Computed values

r²SCAN gives trigonal SrSiTeO₆ [P312] (remark: without LO-TO splitting) a top optical phonon of 759 cm-1.
PBE0 gives cubic Sr₂GaNbO₆ [Fm3̄m] (remark: without LO-TO splitting) a top optical phonon of 868 cm-1.
HSE06 gives monoclinic SrLaZrTaO₄N₂ [P2₁] (remark: without LO-TO splitting) a top optical phonon of 978 cm-1.
r²SCAN predicts that orthorhombic CaGaO(BO₃) [Ccc2] (remark: without LO-TO splitting) has a top optical phonon of 1364 cm-1.
r2SCAN+U predicts that orthorhombic NiTa₂O₆ [Pbcn] (remark: without LO-TO splitting) has a top optical phonon of 889 cm-1.
r²SCAN gives α-AlO(OH) (remark: without LO-TO splitting) a top optical phonon of 3131 cm-1. Experimentally, AlO(OH) (boehmite, orthorhombic, Cmc21) has a highest zone-centre phonon of 3290 cm⁻¹ (powder, 300 K, FTIR).
r²SCAN predicts that t-HfO₂ (remark: without LO-TO splitting) has a top optical phonon of 676 cm-1. In the lab, HfO2 (monoclinic, P21/c) shows a highest zone-centre phonon of 774 cm⁻¹ (highest Raman-active mode, Raman spectroscopy).
r2SCAN+D4 predicts that monoclinic Li₇I₈ [C2] (remark: without LO-TO splitting) has a top optical phonon of 334 cm-1.
r²SCAN gives monoclinic K₂Cr₃Hf₄Si₃O₂₄ [C2] (remark: without LO-TO splitting) a top optical phonon of 1091 cm-1.
r2SCAN0 gives hexagonal CsYO₂ [P6₃/mmc] (remark: without LO-TO splitting) a top optical phonon of 520 cm-1.
r2SCANh gives Tl2Pb2ZrO5 [C2/m] (remark: without LO-TO splitting) a top optical phonon of 590 cm-1.
r²SCAN gives orthorhombic TiGeO₄ [Pmmm] (remark: without LO-TO splitting) a top optical phonon of 847 cm-1.